| Crystal | Space group | System | Functional | Remark | Result | expt. |
|---|---|---|---|---|---|---|
| CaI2 | Pnnm | (001) surface, 11.4 Å film | LDA | - | ionization energy 5.95 eV | - |
| NiCo$_{2}$Si$_{6}$ | Immm | - | r2SCAN+rVV10 | - | density of electronic states g(E) within roughly 0.4 eV on either side of the Fermi level 0.214 states/eV per atom | - |
| MgHfTiO$_{5}$ | C2/m | - | SevenNet-l3i5+D3(BJ) (machine-learned potential) | - | formation energy per atom -3.18 eV/atom | - |
| HgZnSeSO$_{8}$ | Pm | neutral H$_{\mathrm{i}}$, relative to the pure elements, supercell of 24 atoms | LDA | doubtful: it includes the strain energy of another functional's geometry | formation enthalpy -0.74 eV | - |
| HfZr$_{2}$TiO$_{8}$ | I$\bar{4}$2m | - | MACE-MPA-0 (machine-learned potential) | - | formation energy per atom -3.47 eV/atom | - |
| ordered InTe$_{0.5}$Se$_{0.5}$ | R3m | - | PBE+D4 | doubtful: the gap is so narrow that the bands may be crossed or inverted | computed band-gap energy 0.05 eV | - |
| HfSTe | - | neutral V$_{\mathrm{Te}}$ in a sheet, in-plane strain ε$_{xx}$ = ε$_{yy}$ = +2%, 36 atoms per cell, elemental reference states | PBEsol | doubtful: it includes the strain energy of another functional's geometry | formation enthalpy 2.41 eV | - |
| monoclinic ZrO2 | P21/c | - | SevenNet-l3i5 (machine-learned potential) | - | atomic volume 12.2 A^3/atom | volume 11.72 Å³/atom (diffraction) |
| ordered Zr$_{0.5}$Ti$_{0.5}$O$_{2}$ | I$\bar{4}$m2 | - | MACE-MPA-0 (machine-learned potential) | - | atomic volume 13.4 A^3/atom | - |
| AlGa$_{3}$Te$_{2}$SeS | - | ultrathin sheet | PBEsol+D3 | doubtful | ionization energy 5.46 eV | - |
| carbon (C) | - | ultrathin sheet | PBE | doubtful | electron work function 4.25 eV | - |
| α-quartz germanium oxide | - | neutral V$_{\mathrm{O}}$, cell size N$_{atoms}$ = 27 | HSE06@PBE | - | computed largest energy gap near the Fermi level 4.639 eV; computed E$_{LUMO}$ − E$_{HOMO}$ 4.639 eV | undoped GeO2 (hexagonal, quartz type, P3121): band gap 6.6 eV |